DFT results

Calculations on the CrB-type BaPb (001) surface (9.6 Å thick film) with PET-OMat-S (machine-learned potential) yield a specific surface energy of 0.40 J m-2. Calculations on an atomically thin sheet of bismuthinite (Bi2S3) (2 layers thick) with DFT-LDA yield an electron effective mass of 0.24 m₀. Calculations on Cd2P3I [C2/c, monoclinic] with HSE06@PBE yield a computed smallest direct gap of 2.243 eV. When Cd2P3I (Cc) is measured, the band gap is 1.83 eV. Calculations on a sheet of CaH2O2 [P-3m1] (3 layers) with PBEsol+D3(BJ) yield a computed smallest direct gap of 3.751 eV. Calculations on the rock-salt SrO (001) surface [Fm-3m, cubic] (7.8 Å thick film) with DFT (PBEsol) (remark: doubtful: it includes the strain energy of another functional's geometry) yield a specific surface energy of 0.62 J m-2. Calculations on the (110) surface of alpha-MoSi2 [I4/mmm] (6.8 Å film) with DFT (PBE) yield a specific surface energy of 2.13 J m-2. With MACE-MPA-0 (machine-learned potential), we obtain for the (110) surface of VNiSi [F-43m] (9.6 Å film) a specific surface energy of 1.94 J m-2. With optB86b-vdW, we obtain for a sheet of BiSbTe3 [R3m] (1 layer) an electron affinity χ of 4.38 eV. With DFT (PBEsol), we obtain for the point defect C_N (next to 1 Ge and 3 Si) in GeSi2N4 [Imma, orthorhombic] (with 12.5% carbon) a lattice parameter a of 5.612 Å, a cell parameter along the b axis of 5.682 Å, a c-axis length of 7.933 Å, a mean distance between the dopant and its 4 nearest neighbours of 1.940 Å and a relative variation of the volume per atom of 2.104 %. With DFT-LDA, we obtain for the Pb2SSe (110) surface [P4mm, tetragonal] (9.2 Å thick film) an electron affinity χ of 3.87 eV. With PET-MAD-S 1.6 (machine-learned potential), we obtain for the B19 WIr (001) surface (9.7 Å thick film) a specific surface energy of 2.78 J m-2. With DFT (PBE), we obtain for the cadmium mercury telluride CdHg3Te4 [P-43m, cubic] (remark: doubtful: it includes the strain energy of another functional's geometry) a ΔE_mix vs. F-43m HgTe and F-43m CdTe of 3.257 meV per atom. With DFT (PBEsol), we obtain for the hexagonal FeTe (11-20) surface [P6_3/mmc, hexagonal] (4.0 Å thick film) a mean nearest-neighbour distance of 2.510 Å, a film thickness t from the outermost nuclear positions of 2.728 Å and a shortest interatomic contact of 2.485 Å. Calculations on an atomically thin sheet of niobium tungsten sulfide NbWS4 [Cm, monoclinic] (1L nanosheet) with DFT-LDA yield a DOS near EF (about ±0.2 eV) of 0.462 states/eV per atom. Calculations on the point defect P_Al^{0} in zinc-blende AlP [F-43m, cubic] (in the phosphorus-rich limit, using a cell of 54 atoms) with vdW-DF-C09 (remark: doubtful: it includes the strain energy of another functional's geometry) yield an E_form of 1.70 eV. Calculations on the (11-20) surface of Mg2Zn2S3Se [P3m1] (9.8 Å film) with DFT (PBEsol) yield an electron affinity χ of 3.45 eV.